| Crystal | Space group | Case | Method | Remark | Result | expt. |
|---|---|---|---|---|---|---|
| TaTiGe (001) | I4/mmm, tetragonal | 14.1 Å film | r2SCAN+SOC | - | work function 3.61 eV | - |
| NiAuSb (110) | F-43m, cubic | 4.2 Å film | r2SCAN | - | surface energy 0.96 J/m2 | - |
| Co2Cu5 | R-3m | (11-20) surface, 3.7 Å film | PBEsol | - | surface energy 2.20 J/m2 | - |
| InZnAsSe (11-20) | R3m, rhombohedral | 16.7 Å film | LDA | - | electron affinity 4.48 eV | - |
| Cs2ZrCl6 | Fm-3m | - | HSE06 | - | volume 33.7 Å³/atom | volume = 31.50 Å³/atom (diffraction) |
| PbGeI4 | C2/m | - | HSE06 | - | calculated widest gap near the Fermi level 2.738 eV; calculated gap between filled and empty levels 2.738 eV | - |
| V2CAs2 | R-3m, rhombohedral | - | LDA | doubtful: it includes the strain energy of another functional's geometry | energy of formation -0.43 eV/atom | - |
| In2AsSb (110) | Pmc21, orthorhombic | 15.4 Å film | HSE06 | - | calculated band gap 0.92 eV | InAs0.50Sb0.50 (alloy, zinc blende, F-43m): band gap = 0.11 eV (film, 5 K, magneto-infrared transmission) |
| MgRbSb (100) | P4/nmm, tetragonal | 12.1 Å film | TM | - | ionization energy 3.47 eV | - |
| Sc6Zr3SO2 | C2/m | - | PBEsol | - | bulk modulus 90 GPa | - |
| AgPtZr4 | P4/mmm, tetragonal | - | WC | - | density of states within about 0.4 eV of the Fermi level 0.666 states/eV per atom | - |
| chalcopyrite ZnGeSb2 | I-42d | - | MACE-MPA-0 (machine-learned potential) | - | volume 29.4 Å³/atom | - |
| CoFe2Mn2 | I4/mmm, tetragonal | neutral interstitial B, 25-atom cell | PBEsol | - | density of states within about 0.4 eV of the Fermi level 1.200 states/eV per atom; spin polarisation near the Fermi level 9.63 %; net spin moment of the cell 40.03 μB; largest spin moment on one atom 2.532 μB | - |
| ZnRhSc2 (110) | Fm-3m, cubic | 9.2 Å film | optB86b-vdW | - | work function 3.74 eV | - |
| HfZr3N4 | P4/mmm | - | r2SCAN | - | lattice constant a 3.231 Å; lattice constant c 9.154 Å | - |
| Al3CuMg3Ge2 | P31m, trigonal | - | r2SCAN | - | density of states within about 0.4 eV of the Fermi level 0.235 states/eV per atom | - |
| Ga3In5Se8 | Pm, monoclinic | - | r2SCAN+D3(BJ)-ATM | - | calculated widest gap near the Fermi level 0.861 eV; calculated gap between filled and empty levels 0.861 eV | - |
| MnSe2O5 | C2/c, monoclinic | - | PBEsol | - | largest spin moment on one atom 4.230 μB | - |
| Ag2Au10La | P-1, triclinic | substitutional Mg on the Ag site, 1 in 4 | SOGGA | - | density of states within about 0.4 eV of the Fermi level 0.317 states/eV per atom | - |
| InNbO4 | P2/c | Lu substituting for Nb, 1 in 4 | AM05 | - | net spin moment of the cell 2 μB; largest spin moment on one atom 0.442 μB | - |
| GaAlLi2Se4 | Pc, monoclinic | - | r2SCAN | - | energy of formation -1.17 eV/atom | - |
| LaAlGe2 | Cmcm | - | PET-OMAD-S (machine-learned potential) | - | volume 21.8 Å³/atom | - |
| BiCuSrSe3 | P-1, triclinic | neutral interstitial Xe, 36-atom cell | DD-r2SCANH | - | calculated widest gap near the Fermi level 1.362 eV; calculated gap between filled and empty levels 1.362 eV | - |
| La5As4S | Fmmm, orthorhombic | substitutional Al on the As site (site 1 of 2), 1 in 12 | GAM | - | substitution energy 3.88 eV | - |
| chalcopyrite magnesium silicon phosphide | I-42d, tetragonal | - | evGW0@r2SCAN | - | calculated band gap 2.19 eV | band gap = 2.03 eV (chalcopyrite) |
| CoPtNi3Al3 | P4mm | (110) surface, 10.0 Å film | HSE06 | doubtful: it includes the strain energy of another functional's geometry | surface energy 1.96 J/m2 | - |
| Ga5In3Se4S4 | P1, triclinic | neutral Se vacancy (site 1 of 4), 32-atom cell | rMS-RPBEl | - | calculated widest gap near the Fermi level 0.745 eV; calculated gap between filled and empty levels 0.745 eV | - |
| rock-salt niobium(IV) carbide | - | substitutional Cu on the Nb site, 1 in 16 | LDA | doubtful: it includes the strain energy of another functional's geometry | substitution energy 5.09 eV | - |
| La4MgCaSe6 | P2/m, monoclinic | - | r2SCAN | - | density 5.627 g/cm³; mean distance to the nearest neighbour 2.917 Å; lattice constant a 7.314 Å; lattice constant b 4.207 Å; lattice constant c 10.49 Å; β of the conventional cell 90.02 ° | - |
| YGe (001) | I41/amd, tetragonal | 5.3 Å film | MVS | - | work function 2.50 eV | - |
| Cu2AgPd3 | P-3m1, trigonal | neutral Ag vacancy, 54-atom cell, from the pure elements | r2SCAN | - | defect formation energy 0.77 eV | - |
| Rh6Fe2B (111) | Fm-3m, cubic | 17.9 Å film | PBEsol | - | net moment 0.90 μB/atom | - |